DFT results

With DFT (PBEsol), we obtain for Ce₂S₆Zr in P-3m1 an E_f of -1.68 eV atom⁻¹.

Calculations on IrS₆Sr₂Ti in I4/m with LAK (remark: doubtful: it includes the strain energy of another functional's geometry) yield an E_f of -1.36 eV atom⁻¹.

Calculations on CCo₂Se in Pmn2₁ with DFT (PBE) yield an E_f of 0.15 eV atom⁻¹.

Calculations on Hf₃Si₅Ti₂Zr₂ in C2 with DFT (PBEsol) yield an E_f of -0.48 eV atom⁻¹.

Calculations on H₂LiN in Pccn with PBE+D3(BJ) yield an E_f of -0.56 eV atom⁻¹. As measured, H2LiN (tetragonal, I-4) has a formation enthalpy of -182 kJ/mol (298 K).

With WC, we obtain for Co₂IrNi in P-6m2 (remark: doubtful: it includes the strain energy of another functional's geometry) an E_f of 0.08 eV atom⁻¹.

With MACE-MPA-0 (machine-learned potential), we obtain for CIn₄N₃ in Pm-3m an E_f of 0.53 eV atom⁻¹.

With PET-OMAD-S (machine-learned potential), we obtain for Hg₅Se₄Te in Imm2 an E_f of -0.18 eV atom⁻¹.

Calculations on TaW in Imma with DFT (PBEsol) (remark: doubtful: it includes the strain energy of another functional's geometry) yield an E_f of -0.09 eV atom⁻¹.

With DFT (r2SCAN), we obtain for CoNiB in Fmmm (remark: doubtful: it includes the strain energy of another functional's geometry) an E_f of -0.22 eV atom⁻¹.

Calculations on Mo₃N₈Ta₄W in C2/m with r2SCAN+rVV10 (remark: doubtful: it includes the strain energy of another functional's geometry) yield an E_f of -0.88 eV atom⁻¹.

With DFT (PBEsol), we obtain for AlIn₂P₂Sb in P3m1 an E_f of -0.18 eV atom⁻¹.

With DFT (r2SCAN), we obtain for Cd₂SeTe in P4/mmm an E_f of -0.48 eV atom⁻¹.

With MACE-MPA-0 (machine-learned potential), we obtain for AlIn₃O₆ in Cm an E_f of -1.95 eV atom⁻¹.

With MACE-MPA-0 (machine-learned potential), we obtain for Ga₆La in Pm-3m an E_f of 0.21 eV atom⁻¹.

Calculations on HfO₄Ti in P-4m2 with DFT (r2SCAN) (remark: doubtful: it includes the strain energy of another functional's geometry) yield an E_f of -3.50 eV atom⁻¹. Experiment gives HfO4Ti (orthorhombic alpha-PbO2 type, disordered, Pbcn) a formation enthalpy of -2034 kJ/mol (powder, 298 K, oxide-melt solution calorimetry with tabulated oxide enthalpies).

With SevenNet-0 (machine-learned potential), we obtain for LiBiHf2O6 in R3 an E_f of -2.75 eV atom⁻¹.

With DFT (PBEsol), we obtain for NbO₃Sr in P4/mbm an E_f of -2.95 eV atom⁻¹.

With SevenNet-l3i5 (machine-learned potential), we obtain for GeS₃Sn₂ in P-3m1 an E_f of -0.34 eV atom⁻¹.

With DFT (PBE), we obtain for Nb2S3Se in P3m1 (remark: doubtful: it includes the strain energy of another functional's geometry) an E_f of -1.02 eV atom⁻¹.

With SevenNet-0 (machine-learned potential), we obtain for cubic In₂O₃ an E_f of -1.63 eV atom⁻¹. Measurements on it find a formation enthalpy of -930.9 kJ/mol (298 K).

Calculations on FeNi2 in Fd-3m with AM05 yield an E_f of 0.13 eV atom⁻¹.

Calculations on Ba3Zr2Te7 in I4/mmm with DFT (PBE) (remark: doubtful: it includes the strain energy of another functional's geometry) yield an E_f of -1.21 eV atom⁻¹.

Calculations on AsPPt₁₀Tl₂ in Pmmm with revPBE (remark: doubtful: it includes the strain energy of another functional's geometry) yield an E_f of -0.08 eV atom⁻¹.

With DFT (PBEsol), we obtain for AuLiO in Fddd (remark: doubtful: it includes the strain energy of another functional's geometry) an E_f of -0.94 eV atom⁻¹.

With MACE-MPA-0 (machine-learned potential), we obtain for Cs₂NbO₆Sb in P4/mmm an E_f of -1.87 eV atom⁻¹.

With DFT (LDA), we obtain for Cd₂MgTe₃ in I-4m2 an E_f of -0.52 eV atom⁻¹.

Calculations on Li2SnBr4Cl2 in I4/mmm with DFT (PBEsol) yield an E_f of -1.05 eV atom⁻¹.

With DFT (PBE), we obtain for Al₂N₃Y in Cmcm an E_f of -1.04 eV atom⁻¹.

Calculations on BaMgO₆Ti₂ in R3m with SevenNet-l3i5+D3(BJ) (machine-learned potential) yield an E_f of -2.92 eV atom⁻¹.

With DFT (LDA), we obtain for HfMn₂O₆Ti in R3 (remark: doubtful: it includes the strain energy of another functional's geometry) an E_f of -2.92 eV atom⁻¹.

Calculations on O₈V₃W in Pmmm with DFT (PBEsol) (remark: doubtful: it includes the strain energy of another functional's geometry) yield an E_f of -2.27 eV atom⁻¹.